| Compound | Symmetry | Case | Theory | Computed minimum vertical band gap [eV] | measured |
|---|---|---|---|---|---|
| (112̄0)-oriented rhombohedral ScGaO₃ surface | R3c | 10.3 Å thick film | DFT-r2SCAN | 3.800 | - |
| (010)-oriented orthorhombic AlH₃ surface | Pnnm | 3.7 Å thick film | DFT-PBE | 3.339 | bulk AlH3 (R-3c): optical gap 3.72 eV (powder, UV-vis diffuse reflectance absorption edge) |
| rhombohedral ordered Cd₀.₈Zn₀.₂Te | R3m | - | DFT-PBEsol | 0.630 | Cd0.8Zn0.2Te (alloy, F-43m): optical gap 1.57 eV (300 K, transmission cut-on energy, optical transmission) |
| zinc-blende AlP | F-43m | (110) surface, 5.8 Å film | DFT-PBEsol | 0.503 | bulk AlP (zincblende, F-43m): smallest direct gap 3.62 eV (298 K) |
| (010)-oriented monoclinic MgZn₂S₃ surface | Cc | 17.2 Å thick film | PBE0@PBE | 4.650 | - |
| (010)-oriented orthorhombic InGa₂As₃ surface | Imm2 | 12.2 Å thick film | DFT (LDA) | 0.764 | - |
| rutile (TiO₂) | - | (001) slab, 7.4 Å thick film | WC | 1.495 | bulk TiO2 (rutile, P42/mnm): smallest direct gap 3.2 eV |
| (112̄0)-oriented rhombohedral ordered ZnSe₀.₄Te₀.₆ surface | R3m | 6.4 Å thick film | DFT-PBE | 1.753 | - |
| orthorhombic Sb₂Te₃ | Pnma | 2D sheet, 1L | PBEsol+D3(BJ) | 0.788 | - |
| (010)-oriented orthorhombic ordered Ge₀.₅Si₀.₅O₂ surface | Cmmm | 12.4 Å thick film | HSEsol | 3.789 | - |
| hexagonal K₃Sb | - | - | HSE06@PBE | 1.006 | band gap 1.1 eV (hexagonal, Na3As type, n-type) |
| (100)-oriented orthorhombic ordered Cd₀.₄Zn₀.₆Se₀.₈Te₀.₂ surface | Imm2 | 6.3 Å thick film | DFT-PBE | 1.472 | - |
| (101̄0)-oriented trigonal Pb₆S₅Se surface | P3̄m1 | 3.6 Å thick film | DFT-PBEsol | 0.948 | - |
| SnSiO4 | I-4 | (100) surface, 7.9 Å film | HSEsol | 4.847 | - |
| (0001)-oriented β-Ge₃N₄ surface | P6₃/m | 6.2 Å thick film | PBE+D3 | 1.191 | - |
| (101̄0)-oriented trigonal Mg₃Zn₂CdO₆ surface | P31m | 5.0 Å thick film | HSEsol | 3.556 | - |